Compound & Symmetry & System & Functional & Remark & Ionization potential [eV] & experiment \\
\hline
ordered Mg$_{0.5}$Zn$_{0.5}$O (11$\bar{2}$0) surface & P3m1 & film thickness 6.6 Å & HSE06@PBE & - & 7.28 & - \\
Ruddlesden-Popper Rb$_2$CdCl$_4$ (100) surface & - & film thickness 7.8 Å & PBE & - & 6.06 & - \\
cubic AlSb (110) surface & - & film thickness 10.9 Å & PBEsol & - & 4.86 & ionisation energy = 5.22 eV ((110) face) \\
PbSnSSe (11$\bar{2}$0) surface & R3m & film thickness 4.3 Å & HSE03 & - & 5.03 & - \\
chalcopyrite MgSiN$_2$ (110) surface & I$\bar{4}$2d & film thickness 9.8 Å & LDA & - & 5.47 & - \\
cubic GaP (110) surface & - & film thickness 11.7 Å & HSE06 & - & 5.77 & ionisation energy = 6.01 eV ((110) face) \\
Cd5HgS6 & Cm & (010) surface, 12.6 Å film & PBE & - & 5.86 & - \\
BeZnSe$_2$ (110) surface & I$\bar{4}$2d & film thickness 7.8 Å & PBEsol+D3(BJ) & - & 5.94 & - \\
Ruddlesden-Popper Sr2TiO4 & I4/mmm & (001) surface, 18.8 Å film & WC & - & 3.55 & - \\
Sn3ZnO4 & Amm2 & sheet, 1 layer & PBE+D3 & doubtful & 5.13 & - \\
LiCuClBr (11$\bar{2}$0) surface & P3m1 & film thickness 9.7 Å & HSE06 & - & 6.41 & - \\
ScTlS$_2$ (11$\bar{2}$0) surface & P6$_3$/mmc & film thickness 9.3 Å & LDA & - & 4.56 & - \\
ordered Sn$_{0.25}$Si$_{0.25}$Ge$_{0.5}$ (11$\bar{2}$0) surface & R3m & hydrogen-terminated film, 4.1 Å thick & PBEsol & - & 4.95 & - \\
Mg$_2$SnO$_4$ (010) surface & Pbam & film thickness 14.7 Å & PBEsol & - & 6.73 & - \\
ordered Mo$_{0.5}$W$_{0.5}$Se$_2$ & - & Cr$_{W}$ center in a sheet, 25% Cr substitution & rev-vdW-DF2 & doubtful & 5.44 & - \\
PbSn$_4$Te$_5$ (110) surface & I4/mmm & film thickness 12.9 Å & SCAN & - & 4.22 & - \\